Calculated properties

* IrO₃ (R3̄c, #167), +2% (112̄0) biaxial strain: r2SCAN lattice parameter a 4.889 Å, unit cell dimension c 13.04 Å, density 8.995 g/cc, mean NN distance 1.920 Å, minimum first-shell coordination distance d_min of O 1.916 Å, first-shell O bond distance (max.) 1.931 Å
* In₃AuO₆ (P1̄, #2), under 2 GPa pressure: HSE06 calculated band-gap energy 2.64 eV
* ullmannite-type IrBiS, uniaxial strain ε = -2.4% along [001]: r2SCAN calculated band-gap energy 0.95 eV
* La₂Ga₂In₂O (I4/mmm, #139): MACE-MPA-0 (machine-learned potential) single-crystal elastic constant C44 6.99 GPa, Poisson's ratio (Voigt–Reuss–Hill average) 0.316, longitudinal wave velocity of the polycrystalline aggregate 3.044 km s⁻¹, isotropic aggregate V_S 1.578 km s⁻¹, Debye temperature from elastic wave velocities 179.2 K
* Ni₂AuCuSn₄ (P3̄m1, #164): r2SCAN+rVV10 DOS within ~0.4 eV of E_F 0.393 states/eV per atom
* CuGeO3 (R3c): MACE-MPA-0 (machine-learned potential) isotropic shear modulus μ (Hill approximation) 56.75 GPa, E_Hill 153.8 GPa, single-crystal elastic constant C11 288.6 GPa, single-crystal elastic constant C12 157.7 GPa, single-crystal elastic constant C13 114.8 GPa, single-crystal elastic constant C33 252.4 GPa
* proustite Ag₃AsS₃: LDA (remark: doubtful: it includes the strain energy of another functional's geometry) ΔE_f -0.10 eV/atom; vs experiment: formation enthalpy = -121.4 kJ/mol (powder, 298 K, EMF with solid electrolyte)
* La₄Au₃Li (Pmm2, #25): r2SCAN calculated band-gap energy 0.00 eV
* KAlTe₂ (P4₂/m, #84): AM05 (remark: doubtful: it includes the strain energy of another functional's geometry) relative total energy (C2/c phase taken as zero) 51.34 meV/atom
* RbPrSe₂ (R3̄m, #166), under 1.5 GPa pressure: mBEEF total magnetic moment per atom 0.50 μ_B/atom
* Ba₂VInAl₂S₈ (P4̄2m, #111): PBEsol wavenumber of the lowest-lying optical phonon at the Brillouin zone centre (negative if imaginary) 38.98 cm-1
* PtNi₂Ga (I4̄m2, #119), under 7.5 GPa pressure: PBEsol cell volume per atom 11.9 A^3/atom
* Rh₃IrAl₄ (P4/mmm, #123), +1% (110) biaxial strain: HSE06 cell volume per atom 13.3 A^3/atom
* TaW₂Al₅ (P4/mmm, #123): EAM (force field) (remark: doubtful: it relaxed to a cell whose proportions differ from the given one's by over 8%; without LO-TO splitting) top zone-centre optical mode 286 cm-1
* AtIBr₂ (Cmc2₁, #36): rVV10 K_0 13 GPa
* Mg2V2O7 (P-1), -1.5% biaxial strain in the (001) plane: HSE06 calculated minimum direct band gap 4.693 eV, E_strain 2.438 meV/atom, mean biaxial stress (tension positive) -2.456 GPa
* Ba₃Mg₆Pt₃Ag₂Au (Fmm2, #42), +3% (010) biaxial strain: PET-OMAD-S (machine-learned potential) E_strain 10.35 meV/atom, mean biaxial stress (tension positive) 2.325 GPa
* C2H4N2Se2 (P21/c), at 2 GPa: HSE06+D3 first-shell H bond distance (max.) 1.086 Å, change in cell volume -13.20 %
* LiLa2AuO2Te2 (P-4m2), on the lattice of LiLa2AuO2Se2: MACE-MPA-0+D3(BJ) (machine-learned potential) isotropic shear modulus μ (Hill approximation) 23.52 GPa, E_Hill 65.87 GPa, single-crystal elastic constant C11 190.7 GPa, single-crystal elastic constant C12 95.42 GPa, single-crystal elastic constant C13 97.24 GPa, single-crystal elastic constant C33 102.9 GPa
* TiPt2Se6 (C2/m), on the lattice of SnPt2Se6: rev-vdW-DF2 DOS within ~0.2 eV of E_F 0.340 states/eV per atom
* Ag₃VTe₄ (P4̄3m, #215): PET-OMAD-S (machine-learned potential) isotropic shear modulus μ (Hill approximation) 4.24 GPa, E_Hill 11.55 GPa, single-crystal elastic constant C11 25.60 GPa, single-crystal elastic constant C12 8.19 GPa, single-crystal elastic constant C44 2.50 GPa, Poisson's ratio (Voigt–Reuss–Hill average) 0.362
* Al₅InP₂As₄ (P3m1, #156): PBEsol cell volume per atom 22.9 A^3/atom
* ordered In₀.₆₂₅Ga₀.₃₇₅Se (P3m1, #156), uniaxial strain ε = +2% along [112̄0]: PBEsol+D3(BJ) calculated minimum direct band gap 0.267 eV
* Cr₃Fe₂Pt (P3m1, #156): r2SCAN (remark: doubtful) density 9.473 g/cc, mean NN distance 2.587 Å, lattice parameter a 2.721 Å, unit cell dimension c 12.65 Å, mean Cr-site bond distance (CN = 12) 2.661 Å